First-principles data

Within DD-r2SCANH with spin-orbit coupling, As1 Rh1 Se1 (space group P2$_{1}$3) is found to have a minimum direct energy gap less the fundamental gap with the dielectric-dependent hybrid DD-r²SCANH of 0.46 eV. nickel copper silicide (Ni$_{15}$CuSi$_{24}$) (space group P3m1) was studied in r²SCAN, where its average volume per atom equals 13 Å³/atom. magnesium hafnium nitride (Mg$_{4}$HfN$_{4}$) (space group Cmcm) was studied in r²SCAN, where its crystallographic density D$_{x}$ equals 4.76 g/cm^3, its decomposition energy ΔE$_{d}$ (compound minus competing phases) equals 118 meV per atom and its cohesion energy equals 4.74 eV per atom. A krypton interstitial in cubic SrTaO$_{3}$ was studied in r²SCAN, where its Kr–host binding energy for a single guest atom equals -7.57 eV, its change in cell volume induced by one extra krypton atom equals 16.7 Å3 and its M$_{tot}$(host cell + one Kr atom) − M$_{tot}$(host cell) equals 0.00 μB. Ca3 Ga3 O14 Si2 Ta1 (space group P321) was studied in r²SCAN, where its high-frequency dielectric constant ε$_{∞}$ equals 3.28, its lowest optical phonon frequency at Γ equals 52 cm-1 and its highest zone-centre vibrational frequency including the LO shift equals 1038 cm-1. sodium cadmium indium telluride (NaCd$_{2}$InTe$_{4}$) (space group I$\bar{4}$2m) was studied in r2SCAN+rVV10, where its total magnetic moment per atom equals 0.0 μB/atom. Au2Al (space group Pnma) was studied in r²SCAN, where its average volume per atom equals 16 Å³/atom. As1 F24 K8 Na4 Sb1 Sc2 (space group P4/mmm) (spin-paired calculation) was studied in r2SCAN+U, where its average volume per atom equals 16 Å³/atom. Ti3VN4 (space group Pm-3m) was studied in r²SCAN, where its crystallographic density D$_{x}$ equals 5.54 g/cm^3, its decomposition energy ΔE$_{d}$ (compound minus competing phases) equals 1 meV per atom, its cohesion energy equals 6.53 eV per atom and its density of states at the Fermi level equals 0.29 per eV per atom. Within r²SCAN, the dilute limit of Ta doping in titanium boride (Ti$_{3}$B$_{4}$) (space group Immm) is found to have a Ta solution enthalpy of -0.36 eV, a dissolution energy of tantalum at saturation of -0.06 eV and a relaxation volume of the Ta solute of 1.3 Å3. Within HSE06, CaThV2O8 (space group I-4m2) is found to have a calculated smallest direct band-gap energy E$_{g}$,dir of 4.56 eV and a calculated band gap including spin-orbit coupling of 4.56 eV. Ge2 O6 Zr1 (space group P$\bar{3}$1m) was studied in r²SCAN, where its incompressibility equals 236 GPa. Within r2SCAN+rVV10, the (411) surface of Th3Ni3Sb4 (space group I-43d) (no spin) (remark: may be polar) is found to have a surface energy σ of 1.7 J/m². The (101) surface plane of orthorhombic BiCrO$_{3}$ was studied in r²SCAN (remark: may be polar), where its surface energy σ equals 1.1 J/m². Within HSE06, Bi5TiNbWO15 (space group Cc) is found to have a calculated smallest direct band-gap energy E$_{g}$,dir of 3.33 eV and a calculated band gap including spin-orbit coupling of 3.12 eV. Within r2SCAN+rVV10, Au8 Br8 Cs8 I15 Mn1 (space group P1) is found to have a ΔH$_{f}$ of -0.9 eV per atom. Within RPA on RPBE's orbitals, for r2SCAN+rVV10's lowest face, intermetallic TiCuGa$_{2}$ (space group P4/mmm) is found to have an E$_{surf}$ (RPA) of 1.84 J/m². Within r²SCAN, the (10$\bar{1}$1) surface plane of zinc tungsten molybdenum nitride (Zn$_{17}$W$_{18}$MoN$_{36}$) (space group P$\bar{3}$m1) is found to have a surface energy σ of 2.0 J/m². The (110) surface plane of copper cadmium indium sulfide (CuCd$_{2}$InS$_{4}$) (space group Cm) was studied in r²SCAN, where its surface energy σ equals 0.5 J/m². Within r²SCAN, MnCoNiSn (space group P4/nmm) is found to have a total magnetic moment per atom of 1.3 μB/atom. When MnCoNiSn (F-43m) is measured, the saturation moment per atom is 1.2 μB (5 K, magnetisation isotherm to 50 kOe). strontium cadmium oxide (SrCd$_{3}$O$_{4}$) (space group C2/m) was studied in HSE06, where its total magnetic moment per atom equals 0.0 μB/atom. Within r²SCAN, BaAg2SiS4 (space group I222) is found to have a crystallographic density D$_{x}$ of 4.56 g/cm^3, a decomposition energy ΔE$_{d}$ (compound minus competing phases) of -26 meV per atom and a cohesion energy of 4.10 eV per atom. niobium copper silicide (Nb$_{2}$CuSi$_{2}$) (space group P4/mbm) was studied in r²SCAN, where its modulus of rigidity (G) equals 89 GPa and its Young's modulus equals 231 GPa. HP-Bi$_{2}$O$_{3}$ was studied in r²SCAN, where its modulus of rigidity (G) equals 33 GPa and its Young's modulus equals 78 GPa. In experiments on Bi2O3 (β (tetragonal)), the Young's modulus is 90 GPa (490 nm film on fused quartz, (021) oriented, nanoindentation).